DFT results

r2SCAN meta-GGA predicts that AuAlTe$_2$ (space group #122) has a calculated E$_g$ (direct) of 0.73 eV.
DFT (PBEsol) gives the (102) surface plane of CaAu$_2$Si$_2$ (space group #139) a surface formation energy of 1.02 J/m2.
r²SCAN+rVV10 gives CsAgSe (space group Cmcm) a calculated E$_g$ of 2.07 eV.
r2SCAN meta-GGA gives Cd$_3$Sb$_2$O$_8$ (space group #88) a volume per atom of 12.9 A^3/atom.
HSE06+D3 predicts that K$_2$ZrO$_3$ (potassium zirconate) (space group #62) has a calculated E$_g$ (direct) of 5.51 eV, a calculated density of 3.53 g/cm3 and an energy relative to competing phases of 34 meV per atom. As measured, it has a density of 3.3 g/cm³ (single crystal, X-ray density, X-ray diffraction).
r²SCAN+rVV10, with independent particles gives Cu$_3$GeS$_4$ (space group #121) a film extinction coefficient at 193 nm of 1.60 and a n$_{film}$(193 nm) of 2.31.
DD-r²SCANH with spin-orbit coupling predicts that LiBa$_3$Nb$_2$O$_5$(BO$_3$)$_2$F (space group #38) has a calculated E$_g$ of 5.07 eV.
r2SCAN meta-GGA predicts that Li2PdH3 (space group Cmcm) has a compression modulus of 63 GPa.
HSE06+D3 predicts that Cu$_2$CdGeTe$_2$Se$_2$ (space group #5) has a ΔE$_f$ of -0.30 eV atom⁻¹.
r²SCAN+rVV10 predicts that Na$_2$MgSiS$_4$ (space group #7) has a modulus of elasticity in shear of 16 GPa and a Young's modulus (Y) of 40 GPa.
r2SCAN meta-GGA gives K2Na5F (space group P-3m1) a magnetic moment per atom of 0.00 Bohr magnetons per atom.
r²SCAN+rVV10 gives the (011) surface plane of LiAlGe$_6$ (space group #2) a surface formation energy of 1.06 J/m2.
HSE06+D3 predicts that GaTeCl (space group #61) has a volume per atom of 28.3 A^3/atom. Experimentally, GaTeCl (Pnnm) has a volume of 28.80 Å³/atom (diffraction).
ensemble Monte Carlo (on r²SCAN's valleys corrected by HSE06) gives Li$_2$GeSe$_3$ (space group #38) (bands: hse06, direction: fastest, kelvin: 300, field: 100, length: 50) (remark: with couplings borrowed from higher states) a maximum of the electron velocity–field curve of 1.26 10⁷ cm/s, a field strength at which the electron drift velocity rises to 90% of its maximum of 110 kV/cm, a drop in electron drift velocity from its peak to its value at twice the peak field of 17 %, an electron drift velocity v$_d$ at E = 100 kV/cm of 1.09 10⁷ cm/s, an average electron energy at 100 kV/cm of 0.095 eV and a mean electron velocity over the first 50 nm of travel (E = 100 kV/cm) of 1.08 10⁷ cm/s.
r2SCAN meta-GGA gives ZnSiSb2 (space group I-42d) (temperature: 300) a r2SCAN BTE lattice thermal conductivity along c at room temperature of 19.80 W m-1 K-1.
r²SCAN+rVV10 predicts that Ca3Al2O6 (space group I4/mmm) has a modulus of elasticity in shear of 81 GPa and a Young's modulus (Y) of 207 GPa. Experiment gives Ca3Al2O6 (Pa-3) a Young's modulus of 145 GPa.